{"compound": "KTa2Se4", "space_group": "Pm", "method": "r²SCAN+rVV10", "density ρ [g/cm3]": 6.71, "energy relative to the most stable decomposition products [meV/atom]": 89, "cohesion energy [eV per atom]": 5.10, "DOS at the Fermi level [per eV per atom]": 0.29}
{"compound": "LiLa₃Ti₄O₁₂", "space_group": "#8", "method": "G₀W₀@r²SCAN", "quasiparticle band narrowing at the Fermi energy (G₀W₀ on top of r²SCAN) [%]": 1, "occupied quasiparticle bandwidth from one-shot GW on r2SCAN [eV]": 0.59, "Fermi-level renormalisation factor Z from single-shot GW on r²SCAN": 0.526}
{"compound": "hexavanadium tridecaoxide", "space_group": "#12", "method": "r2SCAN meta-GGA", "bulk modulus B_0 [GPa]": 185}
{"compound": "Pd7InGa2", "space_group": "I4/mmm", "method": "r²SCAN+rVV10", "volume per atom [Å3/atom]": 16.0}
{"compound": "orthorhombic magnesium germanium nitride", "method": "first-order quasi-harmonic phonons in HSE06 (with r²SCAN's k-mesh correction)", "quasi-harmonic atomic volume at 300 K (HSE06) [Å3/atom]": 11.81, "fraction of the positive expansion contribution compensated by NTE modes (mode Grüneisen parameter γ_i < 0) at 300 K, calculated with HSE06 [%]": 4}
{"compound": "CuAu-ordered silver indium selenide", "method": "HSE06 hybrid DFT", "calculated energy gap [eV]": 0.73, "measured": "AgInSe2 (I-42d): band gap = 1.2 eV (powder, optical band gap)"}
{"compound": "Ra4ZrO6", "space_group": "R-3c", "method": "r2SCAN meta-GGA", "bulk modulus B_0 [GPa]": 75}
{"compound": "MoRh₂(113) surface", "space_group": "#62", "method": "r2SCAN meta-GGA", "vacuum work function [eV]": 4.78}
{"compound": "ordered Cd₀.₇₅Zn₀.₂₅Se", "space_group": "#121", "method": "r²SCAN+rVV10", "shear elastic modulus [GPa]": 17, "Young's modulus E [GPa]": 47}
{"compound": "La4Co2Sn5", "space_group": "C2/m", "method": "r²SCAN, with independent particles", "365 nm k value of the film": 2.53, "n (film, λ = 365 nm)": 2.58}
{"compound": "Na4Cu3FeO8", "space_group": "R-3m", "method": "r²SCANh", "maximum local moment m_max [Bohr magnetons]": 4.01, "saturation magnetic polarisation J_s [T]": 0.00, "energy advantage of parallel spin alignment over the best alternative arrangement [meV per magnetic atom]": -1}
{"compound": "Sr3ZnON2", "space_group": "P4/mmm", "method": "r2SCAN meta-GGA", "calculated energy gap [eV]": 1.25}
{"compound": "LiCa₂CuN₂(111) surface", "space_group": "#136", "method": "r2SCAN meta-GGA", "E_surf [J/m2]": 1.16}
{"compound": "FePt5Ga2", "space_group": "Cmmm", "system": "(311) surface", "method": "r2SCAN meta-GGA", "E_surf [J/m2]": 1.72}
{"compound": "YRh₄Ga₃", "space_group": "#166", "method": "r2SCAN meta-GGA", "net magnetization [Bohr magnetons per atom]": 0.00}
{"compound": "CuHg₂AlS₄", "space_group": "#121", "method": "r²SCAN+rVV10", "formation energy [eV per atom]": -0.57}
{"compound": "orthorhombic barium indate", "method": "r2SCAN meta-GGA", "density ρ [g/cm3]": 6.33, "energy relative to the most stable decomposition products [meV/atom]": 1, "cohesion energy [eV per atom]": 4.88}
{"compound": "LaAg₄Ga₂(010) surface", "space_group": "#65", "method": "r2SCAN meta-GGA", "vacuum work function [eV]": 3.78}
{"compound": "Sr₂FeAl₃O₈", "space_group": "#4", "method": "r2SCAN meta-GGA", "density ρ [g/cm3]": 3.72, "energy relative to the most stable decomposition products [meV/atom]": 30, "cohesion energy [eV per atom]": 5.99}
{"compound": "stillwellite-type PrGeBO₅", "space_group": "#144", "method": "r²SCAN+rVV10", "remark": "4f moments left out", "net magnetization [Bohr magnetons per atom]": 0.00}
{"compound": "Cu₂CdSiSeS₃", "space_group": "#8", "system": "temperature: 300", "method": "r2SCAN meta-GGA", "lattice thermal conductivity along the c axis at 300 K (BTE, r2SCAN) [W/m-K]": 3.65}
{"compound": "KNb₄O₅F", "space_group": "#123", "method": "time-dependent r²SCAN", "TDDFT principal electron energy-loss peak position [eV]": 26.7}
{"compound": "monocalcium aluminate", "space_group": "#11", "method": "AMSET (on r²SCAN's bands)", "photodiode electron mobility μ_n [cm²/(V s)]": 18.2, "μ_p in the photodiode [cm²/(V s)]": 24.4}
{"compound": "BaCaTe4", "space_group": "P4/nbm", "method": "HSE06 hybrid DFT", "net magnetization [Bohr magnetons per atom]": 0.00}